Computed values

| Formula | Symmetry | Case | Method | Remark | V/N [Å³ per atom] | observed |
|---|---|---|---|---|---|---|
| Al4 As1 S3 | I4/mmm | +1.2% uniaxial strain along [001] | r2SCAN+rVV10 | - | 17.3 | - |
| Pd | - | +2.4% uniaxial strain along [110] | MACE-MPA-0 (machine-learned potential) | - | 15.6 | unstrained Pd (Fm-3m): volume 14.71 Å³/atom (diffraction) |
| Cs1 H2 Rb1 Se2 | P1 | - | TM | - | 30.0 | - |
| N2 Zr3 | R-3m | +1.2% uniaxial strain along [1-100] | PET-MAD-S 1.6 (machine-learned potential) | - | 15.1 | - |
| Br6 Li1 Rb2 Rh1 | P-3m1 | +2% uniaxial strain along [11-20] | SevenNet-0+D3(BJ) (machine-learned potential) | - | 28.8 | - |
| NiAs-type PtSn | P6_3/mmc | - | mBEEF | - | 19.7 | volume 19.81 Å³/atom (diffraction) |
| zinc-blende MgSe | F-43m | +0.75% biaxial strain in the (111) plane | PBEsol+D3 | - | 26.2 | - |
| YAuSn | P63mc | - | SevenNet-l3i5 (machine-learned potential) | - | 24.0 | volume 22.87 Å³/atom (diffraction) |
| Br1 N1 Th1 | P4/nmm | -1.5% biaxial strain in the (001) plane | HSE06 | doubtful: it relaxed to a cell whose proportions differ from the given one's by over 8% | 24.2 | - |
| Au3 Nb1 Te4 | P-43m | -3% biaxial strain in the (110) plane | PET-MAD-S 1.6+D3(BJ) (machine-learned potential) | - | 28.4 | - |
| rhombohedral BaTiO3 | R3m | -1.6% uniaxial strain along [1-100] | PET-OMat-S+D3(BJ) (machine-learned potential) | - | 13.1 | unstrained BaTiO3 (R3m): volume 12.84 Å³/atom (diffraction) |
| B1 N3 Sr3 | P4/mmm | - | WC | - | 17.1 | - |
| Ga1 In1 S2 | Ima2 | - | r2SCAN | doubtful: two programs disagree under PBEsol | 24.1 | - |
| Ag2 Ba1 S2 | I4_1/amd | - | HSE06 | - | 27.2 | Ag2 Ba1 S2 (P-3m1): volume 23.97 Å³/atom (diffraction) |
| CaPdGa2Pb | I4mm | - | r2SCAN | - | 22.1 | - |
| ferroelectric LiNbO3 | - | at 6 GPa | rMS-RPBEl | - | 10.4 | LiNbO3 (R3c) at ambient pressure: volume 10.62 Å³/atom (300 K, diffraction) |
| In1 Ru1 Sc2 | P4/mmm | at 6 GPa | HSE06 | - | 18.3 | In1 Ru1 Sc2 (P4/mmm) at ambient pressure: volume 19.23 Å³/atom (293 K, diffraction) |
| F6 Mg1 Ti1 | C2/m | - | r2SCAN | - | 13.6 | - |
| Ga1 In1 Li2 Se4 | I-42m | - | PBEsol | - | 24.1 | - |
| Cd2 Mg1 S4 Zn1 | Pm | - | LDA | - | 22.4 | - |
| Au2 In1 | I4/mmm | - | mBEEF | - | 18.8 | - |
| wurtzite BeO | - | -0.75% uniaxial strain along [0001] | PBEsol | - | 6.9 | unstrained BeO (P63mc): volume 6.90 Å³/atom (diffraction) |
| RaAu2I6 | I4/mmm | - | PBEsol | - | 36.5 | - |
| Ni1 Si1 Zr1 | Pnma | - | PBEsol | - | 14.6 | - |